Compound; Space group; Case; Method; Remark; Result; expt.
Ag3 Au3 La2 Sr1; P-62m, no. 189; -; LAK; doubtful: it includes the strain energy of another functional's geometry; E_f -0.56 eV per atom; -
C4H6N4O4; R-3, no. 148; at 4 gigapascals; MACE-MPA-0+D3(BJ) (machine-learned potential); -; min. optical phonon freq. at Γ (imag. as negative) 47.95 cm-1; -
Pt3 Si4; C2/m, no. 12; -; vdW-DF-cx; -; mean density of states in a window of roughly ±0.2 eV centred on EF 0.341 states/eV per atom; -
C1 Zr6; P-31m, no. 162; -; MS2; -; average volume per atom 21.0 Å³/atom; -
S2 V1; P-6m2, no. 187; at the lattice parameters of MoS2; r²SCAN+D3(BJ); -; "optical reflectivity at a wavelength of 589 nm 40.22 %; refractive index at 589 nm 3.784; extinction coefficient at 589 nm 1.559; refractive index at 193 nm 1.188; extinction coefficient at 193 nm 1.843"; -
Co1 Ta2; I4/mcm, no. 140; uniaxial [110] strain of -3%; r2SCAN; -; "a-axis length 6.052 Å; c 4.995 Å; density ρ 15.29 g cm⁻³; average nearest-neighbor distance ⟨dNN⟩ 2.560 Å; d_min(Co–first shell) 2.498 Å; d_max from Co to its first coordination shell 2.626 Å"; unstrained Co1 Ta2 (I4/mcm): a = 6.116, c = 4.969 Å (diffraction)
Ba5N2SeS; Cm; on the lattice of Sr5N2SeS; HLE17; doubtful; mh* (harmonic average over directions) 1.595 mₑ; -
FrKGaAgCl6; F-43m; -; SCAN; -; E_f -1.55 eV per atom; -
NbW2CoAl2; Pmma; -; HSE06; -; mean density of states in a window of roughly ±0.4 eV centred on EF 0.496 states/eV per atom; -
LuSb2O4Cl; P4/mmm; -; PBEsol; -; Debye characteristic temperature from elastic data 350.5 K; -
Ga4 S1 Se1 Te4; R3m, no. 160; at the lattice parameters of Sb4SSeTe4; r²SCAN+rVV10; -; mean density of states in a window of roughly ±0.2 eV centred on EF 0.497 states/eV per atom; -
Mo1 Re1 S6 Ti1; P3m1, no. 156; -; r²SCAN+rVV10; -; total magnetic moment per atom 0.08 Bohr magnetons per atom; -
Ge1 Nb2 Si2 Ta1 Ti3; Ima2, no. 46; -; PET-OMAD-S (machine-learned potential); -; E_f -0.68 eV per atom; -
MgScIr4; F-43m; +1% uniaxial strain along [111]; PBEsol; -; average volume per atom 16.3 Å³/atom; -
Rh2 Si2 U1; I4/mmm, no. 139; +2.4% isotropic strain within the (110) plane; PBEsol; -; "mean density of states in a window of roughly ±0.4 eV centred on EF 1.522 states/eV per atom; largest atomic spin magnetic moment 1.760 μB; E(ε) − E(0) 23.69 meV per atom; direction-averaged in-plane stress σip (positive for tension) 9.275 GPa"; unstrained Rh2 Si2 U1 (ThCr2Si2 type, I4/mmm): ordered moment 1.95 μB (for U)
Bi1 Fe1 Ga2 O6; R3, no. 146; -; MACE-MPA-0 (machine-learned potential); not the ground state; "elastic stiffness constant C44 47.31 GPa; polycrystalline Poisson's ratio ν (Hill average) 0.336; longitudinal wave velocity of the polycrystalline aggregate 5.442 km/s; shear sound speed (polycrystalline) 2.707 km/s; Debye characteristic temperature from elastic data 399.7 K"; -